First-principles data

orthorhombic Gd1 Pt1 (Pnma)
functional: PBE0
atomic volume: 22.8 Å³/atom
measured: volume = 22.25 Å³/atom (diffraction)

orthorhombic KCN (Pmmn)
functional: RPBE
remark: in the model cell's axes, which needn't be the real crystal's
elastic tensor component C11: 21.0 GPa
elastic tensor component C12: 4.5 GPa
elastic tensor component C13: 11.0 GPa
elastic tensor component C33: 29.5 GPa
elastic tensor component C44: 1.0 GPa
elastic tensor component C66: 4.9 GPa

hexagonal Ag1 Gd1 Ge1 (P-62m)
functional: revPBE+D3
formation energy from the elements: -0.72 eV atom⁻¹

B1 NaI
functional: B3LYP
frequency of the highest optical mode at Γ with LO–TO splitting: 160 1/cm
zone-center LO phonon frequency: 160 1/cm
measured: zone-centre LO phonon = 170 cm⁻¹ (NaCl structure, 100 K, inelastic neutron scattering)

tetragonal K2 Se6 Sn2 Zn1 (P4/ncc)
functional: r2SCAN
a: 8.292 angstrom
c-axis lattice parameter: 19.700 angstrom
measured: a = 8.151, c = 19.57 Å (293 K, diffraction)

orthorhombic Ba1 O8 Se1 V2 (Pnma)
functional: r2SCAN+D4
calculated bandgap energy: 2.14 eV
measured: band gap = 2.13 eV (powder, UV-vis diffuse reflectance)

Ga1 Sb1
functional: PBEsol
elastic tensor component C33: 80.8 GPa
elastic tensor component C44: 39.9 GPa
elastic tensor component C66: 39.9 GPa
measured: C44 = 43.3 GPa (cubic, 298 K)

C14 HfAl2 (P63/mmc)
functional: OFR2
a: 5.210 angstrom
c-axis lattice parameter: 8.615 angstrom
measured: a = 5.244 Å (MgZn2 type (C14))